First-principles data

K2TaNiSe4 in #15 was studied in r2SCAN+rVV10, where its volume equals 28 Å³ per atom.

Within r²SCAN, Ag2CdZn in #123 is found to have a volume of 17 Å³ per atom.

Within r2SCAN+rVV10, In2AlN3 in #36 is found to have a volume of 14 Å³ per atom.

Within r2SCAN+rVV10, In31TcTe16S32 in #1 is found to have a volume of 31 Å³ per atom.

Within r²SCAN, Mn4FeSi3 in #162 is found to have a volume of 12 Å³ per atom.

Ta2Te in #129 was studied in optB86b-vdW, where its volume equals 22 Å³ per atom.

As measured, Fe4O3(AsO4)2 (P-1) has a volume of 11.08 Å³/atom (diffraction). angelellite (Fe4O3(AsO4)2) in #2 was studied in r2SCAN+U, where its volume equals 11 Å³ per atom.

Within r2SCAN+rVV10, LaMg5Ga2 in #71 is found to have a volume of 23 Å³ per atom.

In3AsS3 in Cm was studied in r²SCAN, where its volume equals 28 Å³ per atom.

Nd5Ir2O12 in C2/m was studied in r²SCAN, where its volume equals 15 Å³ per atom.

Within HSE06+D3, Al4SnSb2Te in I-42m is found to have a volume of 29 Å³ per atom.

Within r2SCAN+rVV10, Hf3Zn3N in #227 is found to have a volume of 15 Å³ per atom.

Within r²SCAN, Ag16Hg8CrSi7O32 in #1 is found to have a volume of 14 Å³ per atom.

Within r²SCAN, Cu2HgSiTe2S2 in C2 is found to have a volume of 23 Å³ per atom.

In experiments on TaMoN (P4/nmm), the volume is 12.34 Å³/atom (diffraction). TaMoN in P4/nmm was studied in revTPSS, where its volume equals 12 Å³ per atom.

Within r2SCANh, Ba8Cr7SbF40 in #1 is found to have a volume of 14 Å³ per atom.

Within r²SCAN, La15Ni20P20O10N in #87 (no spin) is found to have a volume of 16 Å³ per atom.

Within HSE, AlVO3 in #148 is found to have a volume of 9 Å³ per atom.

Within r²SCAN, G-phase Ti6Ni7Al16 is found to have a volume of 14 Å³ per atom.

Experimentally, MgMoO4 (C2/m) has a volume of 13.23 Å³/atom (293 K, diffraction). Within r²SCAN, magnesium molybdate in #2 (no spin) is found to have a volume of 11 Å³ per atom.

Ag2InGaTe2Se2 in #5 was studied in r²SCAN, where its volume equals 29 Å³ per atom.

Ag16In7GaAl8Se32 in I-4 was studied in HSEsol, where its volume equals 25 Å³ per atom.

Experimentally, HgAl2Se4 (I-4) has a volume of 24.99 Å³/atom (diffraction). spinel-type HgAl2Se4 was studied in r2SCANh, where its volume equals 23 Å³ per atom.

Within r²SCAN, PtAg2 in #164 is found to have a volume of 16 Å³ per atom.

Within r²SCAN, Ta4GaSi in #97 is found to have a volume of 16 Å³ per atom.

Pb18TiSiO22 in #79 (no spin) was studied in HSE06+D3, where its volume equals 17 Å³ per atom.

KRhCd3 in #74 was studied in r²SCAN, where its volume equals 28 Å³ per atom.

Experimentally, CuGaO2 (R-3m) has a volume of 11.32 Å³/atom (diffraction). delafossite copper gallium oxide in #166 was studied in r²SCAN, where its volume equals 11 Å³ per atom.

Within r²SCAN, Zr3Tc2Ag in P4/mmm is found to have a volume of 19 Å³ per atom.

Experiment gives GdCl3 (P63/m) a volume of 24.09 Å³/atom (diffraction). gadolinium(III) chloride in #63 was studied in r²SCAN, where its volume equals 25 Å³ per atom.

Rb2Au3Ga2 in P21/c was studied in r²SCAN, where its volume equals 29 Å³ per atom.

Sc48C24N in #162 (no spin) was studied in r²SCAN, where its volume equals 18 Å³ per atom.